Computed values

compound & symmetry & case & measured & functional & remark & volume per atom [Å³/atom] \\
\hline
trigonal indium(I) selenide & P$\bar{3}$m1 & - & - & r2SCAN+D3(BJ) & - & 27.0 \\
rhombohedral Mg$_{3}$CdTe$_{3}$S & R3m & - & - & DFT (PBEsol) & - & 30.6 \\
SnAg$_{2}$BeSe$_{4}$ & I$\bar{4}$ & - & - & DFT (r2SCAN) & - & 24.5 \\
tetragonal TmBi$_{2}$O$_{4}$Br & P4/mmm & +0.75% (001) biaxial strain & unstrained TmBi2O4Br (P4/mmm): volume = 16.95 Å³/atom (diffraction) & MACE-MPA-0 (machine-learned potential) & - & 17.7 \\
trigonal B$_{2}$NP & P3m1 & at p = 8 GPa & - & DFT (r2SCAN) & - & 8.5 \\
Rb$_{2}$KP & Fm$\bar{3}$m & - & - & PET-OMat-S+D3(BJ) (machine-learned potential) & - & 33.7 \\
Sb2O2Te & I4/mmm & - & - & MACE-MPA-0 (machine-learned potential) & - & 19.1 \\
trigonal dititanium carbide & P$\bar{3}$m1 & - & - & DFT (PBEsol) & - & 12.9 \\
orthorhombic TaW$_{5}$ & Cmmm & - & - & DFT (PBEsol) & - & 15.9 \\
tetragonal Fr$_{2}$GeCl$_{4}$ & I4/mmm & - & - & hybrid DFT (HSE06) & - & 36.0 \\
monoclinic lithium peroxide & C2/m & ε_[010] = -2.4%, uniaxial & unstrained LiO (P63/mmc): volume = 8.37 Å³/atom (diffraction) & DFT (PBEsol) & - & 8.7 \\
tetragonal Fe$_{2}$Ni$_{3}$Pd & P4/mmm & - & - & EAM (force field) & doubtful: it relaxed to a cell whose proportions differ from the given one's by over 8% & 11.9 \\